formula; symmetry; case; theory; volume [Å³/atom]; measured
LuFeNO; P4/mmm; spins parallel; rev-vdW-DF2; 12; -
rutile TiO2; P42/mnm; -; DFT (PBEsol); 10; volume = 10.41 Å³/atom (diffraction)